Crystal & Space group & Case & Method & Result & experimental value \\
\hline
rhombohedral Sb$_2$TeS$_2$ & R3m, #160 & - & r²SCAN+rVV10 & percent change in lattice parameter a per 1% change in volume 0.15; percentage change in lattice constant c for a volume change of 1% 0.70 & - \\
rhombohedral BiSbTe$_2$S & R3m, #160 & - & r²SCAN+rVV10 & E$_{hull}$ 5 meV per atom; cohesive energy of the solid 2.95 eV per atom; mass density 6.63 g/cm3; SOC-corrected formation energy -0.213 eV per atom & - \\
orthorhombic BaSrSnSe$_4$ & Ama2, #40 & - & r²SCAN and r²SCAN+rVV10 & index of refraction for a-polarized light 2.326; n (E ∥ b) 2.292; n (E ∥ c) 2.371 & - \\
tetragonal Hf$_2$FePtSb$_2$ & I$\bar{4}$2d, #122 & - & r2SCAN meta-GGA & square root of the per-axis mean-square displacement (MSD) of Hf at 0 K 0.029 Å; square root of the per-axis mean-square displacement (MSD) of Fe at 0 K 0.037 Å; square root of the per-axis mean-square displacement (MSD) of Pt at 0 K 0.028 Å; square root of the per-axis mean-square displacement (MSD) of Sb at 0 K 0.032 Å & - \\
eulytine (Bi$_4$Si$_3$O$_{12}$) & - & - & r2SCAN meta-GGA & NLO coefficient d$_{powder}$ 1.10 pm/V; maximum SHG coefficient d for parallel pump and harmonic polarizations 1.51 pm/V; refr. index 1.985; Miller's delta 0.044 pm/V & refractive index 2.05 (at 589 nm) \\
monoclinic AsSe$_2$ & C2, #5 & - & r²SCAN+rVV10 & E$_{hull}$ 15 meV per atom; cohesive energy of the solid 2.92 eV per atom; mass density 4.87 g/cm3 & - \\
monoclinic VMoO$_2$ & Pc, #7 & O 1s core level, reference: IrO2, in space group 136 & r2SCAN meta-GGA & binding energy E$_B$ (E$_F$ = 0) 529.94 eV; binding energy shift ΔE$_B$ -0.06 eV; initial-state contribution to the core-level shift -0.58 eV; final-state screening contribution to the chemical shift 0.52 eV & - \\
TlPO4 & Cmcm & at 600 K & r2SCAN meta-GGA & phononic part of the thermal conductivity 1.7 W m-1 K-1; isotopically pure κ$_{ph}$ 1.7 W m-1 K-1; lattice thermal conductivity of a polycrystal with 100 nm grains 1.5 W m-1 K-1; lattice thermal diffusivity 0.61 mm²/s; C$_V$ 2.77 MJ/(m³ K); heat-capacity-weighted phonon–phonon linewidth in per cent of frequency 7.2 & - \\